{"formula": "TiSnS2Se2", "sg": "Pm", "case": "at 6 gigapascals", "xc": "PBEsol+SOC", "density of electronic states g(E) within roughly 0.2 eV on either side of the Fermi level [states/eV per atom]": 0.261}
{"formula": "K3Ta2PO9", "sg": "P-3m1", "xc": "DFT (r2SCAN)", "static ε_r": 63.8}
{"formula": "InAlAsSb", "sg": "Pmm2", "case": "at 1 gigapascals", "xc": "M06-SX", "computed electronic band gap [eV]": 0.96}
{"formula": "Ca2SnF8", "sg": "C2/m", "xc": "DFT (r2SCAN)", "average high-frequency dielectric constant": 2.166, "directionally averaged long-wavelength refractive index": 1.472}
{"formula": "YCo3B2", "sg": "P6/mmm", "case": "at 10 GPa", "xc": "hybrid DFT (HSE06)", "softest optical mode frequency at q = 0 (negative if unstable) [cm^-1]": 180.3}
{"formula": "MgGaAlSeSTe2", "sg": "P1", "case": "(010) in-plane biaxial strain of +0.5%", "xc": "hybrid DFT (HSE06)", "computed electronic band gap [eV]": 2.63}
{"formula": "CdBe3Se3Te", "sg": "R3m", "xc": "hybrid DFT (HSE06)", "theoretical density [g/cc]": 4.950, "⟨d_NN⟩ [angstrom]": 2.343, "unit-cell parameter a [angstrom]": 7.836, "cell parameter along the c axis [angstrom]": 9.537, "⟨d⟩ from the Be site to its 4 NNs [angstrom]": 2.335}
{"formula": "manganese diantimonide", "sg": "I4/mcm", "xc": "PET-OMat-S (machine-learned potential)", "bulk modulus B_0 [GPa]": 26}
{"formula": "Ba2HfPdO6", "sg": "Fm-3m", "xc": "PET-OMat-S+D3(BJ) (machine-learned potential)", "cell volume per atom [A^3/atom]": 13.7}
{"formula": "InGa4P4Sb", "sg": "Cm", "xc": "PBEsol+D3(BJ)", "computed electronic band gap [eV]": 0.58}
{"formula": "ScLaPt2Al2", "sg": "P-3m1", "case": "at 4 gigapascals", "xc": "DFT-PBEsol", "density of electronic states g(E) within roughly 0.2 eV on either side of the Fermi level [states/eV per atom]": 0.622}
{"formula": "Zr2NiAg", "sg": "Fm-3m", "xc": "DFT (r2SCAN)", "density of electronic states g(E) within roughly 0.2 eV on either side of the Fermi level [states/eV per atom]": 1.287, "average Fermi velocity [10⁵ m/s]": 3.125}
{"formula": "HfPtAgCu", "sg": "I-4m2", "xc": "hybrid DFT (HSE06)", "computed electronic band gap [eV]": 0.00}
{"formula": "Na2HgSnS4", "sg": "I-4", "xc": "DFT (r2SCAN)", "computed electronic band gap [eV]": 2.02}
{"formula": "SiGe9", "sg": "I-4m2", "case": "-0.8% uniaxial strain along [110]", "xc": "GFN1-xTB (tight binding)", "cell volume per atom [A^3/atom]": 24.1}
{"formula": "MnFeNiGa", "sg": "F-43m", "case": "at 5 gigapascals", "xc": "DFT (r2SCAN)", "unit-cell parameter a [angstrom]": 5.669, "theoretical density [g/cc]": 8.722, "⟨d_NN⟩ [angstrom]": 2.455, "minimum first-shell coordination distance d_min of Mn [angstrom]": 2.455, "maximum first-shell Mn–neighbour separation r_max [angstrom]": 2.455, "relative volume variation [%]": -2.565, "lab value": "MnFeNiGa (F-43m) at ambient pressure: a = 5.799 Å (powder X-ray diffraction)"}